Formula	Symmetry	Case	Functional	Remark	Result	experiment
Zn6AuPt2	C2/m	-	PBEsol	-	density of states within about 0.2 eV of the Fermi energy 0.252 states/eV per atom	-
CaMgLaAg	P4mm	neutral La vacancy, 32-atom cell	PBEsol	-	density of states within about 0.4 eV of the Fermi energy 0.855 states/eV per atom	-
Na2YInI6	R3	Mn substituting for Na (site 2 of 2), 1 in 6	r2SCAN	-	total spin moment m_s of the cell 4 μB; highest spin magnetic moment among all atomic sites 4.168 μB	-
Rh4Mn4Zr3HfGe4	P-43m	-	PBEsol	-	bulk modulus B_0 206 GPa	-
CoTi	Pm-3m	-	PBEsol	-	density of states within about 0.4 eV of the Fermi energy 1.133 states/eV per atom; spin polarization around the Fermi energy 11.86 %; highest spin magnetic moment among all atomic sites 0.768 μB	-
Al3Ir	Pnma	-	PBEsol	-	lattice constant a 7.078 Å; unit cell dimension b 7.633 Å; unit-cell parameter c 4.683 Å; mass per unit volume 7.171 g/cc; mean nearest-neighbour (NN) spacing 2.523 Å; shortest interatomic contact 2.519 Å	-
Mg7Y3Ru	P63/mmc	-	mBEEF	-	density of states within about 0.4 eV of the Fermi energy 0.604 states/eV per atom	-
HMnCl3	P-1	sheet, 2 layers	LDA	not the ground state	E_vac − E_VBM 6.16 eV	-
Ga3AlLu4C4	Cm	-	HSE06	-	density of states within about 0.4 eV of the Fermi energy 0.090 states/eV per atom; ΔE_mix vs. Cmcm LuAlC and Cmcm LuGaC -1.791 meV per atom	-
MoSSe	Pnnm	sheet, 1 layer	HISS+SOC	-	calculated electronic band gap 2.03 eV	MoSSe (P3m1): band gap 1.96 eV (film, 1 layer, 13 K, scanning tunnelling spectroscopy)
scheelite-type VLuO4	-	substitutional Dy impurity at the Lu site, with 25% dysprosium	PBEsol	-	calculated largest spacing between adjacent energy levels near the Fermi level 1.470 eV	undoped VLuO4 (I41/amd): band gap 3.76 eV (optical absorption)
AlInAu3	P21/m	-	HSE06	doubtful: it includes the strain energy of another functional's geometry	formation energy from the elements -0.25 eV atom⁻¹	-
MgZr3	R-3m	(11-20) surface, 12.7 Å film	PET-MAD-S 1.6 (machine-learned potential)	-	surface energy σ 1.55 J/m²	-
Ag3Pt2La	P6/mmm	neutral Ag-on-Pt antisite defect, 36-atom supercell	r2SCAN	-	density of states within about 0.4 eV of the Fermi energy 0.363 states/eV per atom	-
Cs2SeF4Cl2	I4/m	(101) surface, 17.4 Å film	PBEsol	-	surface energy σ 0.08 J/m²	-
CuAgScY	P4mm	-	SG4	-	density of states within about 0.4 eV of the Fermi energy 0.853 states/eV per atom	-